DFT results

Within MACE-MPA-0+D3(BJ) (machine-learned potential), SrRbClI2 [P4/mmm] (at 4 gigapascals) is found to have an atomic volume of 39 Å³ per atom.
GaScYN3 [Imm2] was studied in SevenNet-l3i5 (machine-learned potential), where its atomic volume equals 12 Å³ per atom.
Within optB88-vdW, Hf2CN [Pmmn] (-1.6% (100) biaxial strain) is found to have an atomic volume of 12 Å³ per atom.
NbWC2 [P4/mmm] was studied in DFT-r2SCAN, where its atomic volume equals 11 Å³ per atom.
Within rev-vdW-DF2, ordered WSe0.5Te1.5 [Imm2] (Imm2-type order, 36% pairs of dissimilar atoms) is found to have an atomic volume of 24 Å³ per atom.
Within DFT-r2SCAN, GeTe [P6_3/mmc] is found to have an atomic volume of 27 Å³ per atom. In the lab, GeTe (Fm-3m) shows a volume of 27.27 Å³/atom (diffraction).
TaRb3O8 [I-42m] (-1.2% uniaxial deformation along [100]) was studied in PET-MAD-S 1.6 (machine-learned potential), where its atomic volume equals 17 Å³ per atom. In the lab, unstrained TaRb3O8 (I-42m) shows a volume of 16.76 Å³/atom (diffraction).
CdHg3Se4 [P-43m] (-1% biaxial strain in the (001) plane) was studied in DFT (LDA), where its atomic volume equals 28 Å³ per atom.
Within SevenNet-0 (machine-learned potential), Si5CGe4 [R3m] is found to have an atomic volume of 19 Å³ per atom.
WMoGe2Si2 [Amm2] was studied in DFT (LDA), where its atomic volume equals 14 Å³ per atom.
Within DFT-PBE, WZrN2 [P-3m1] is found to have an atomic volume of 11 Å³ per atom.
Within PET-MAD-S 1.6 (machine-learned potential), ordered Hf0.5Ti0.5SnS4 [C2/m] is found to have an atomic volume of 23 Å³ per atom.
ordered In0.5Ga0.5Te [I4/mcm] (+3.6% (001) biaxial strain) was studied in DFT-PBE, where its atomic volume equals 33 Å³ per atom.
ZnSn2S2Se [P3m1] was studied in DFT-PBE, where its atomic volume equals 32 Å³ per atom.
MnTiO3 [R3c] (-1.5% biaxial strain in the (0001) plane) was studied in DFT-PBEsol, where its atomic volume equals 10 Å³ per atom. In experiments on unstrained MnTiO3 (R-3), the volume is 10.89 Å³/atom (diffraction).
ordered Ba0.5Sr0.5HfO3 [Imm2] (at 10 gigapascals) was studied in DFT-r2SCAN, where its atomic volume equals 13 Å³ per atom.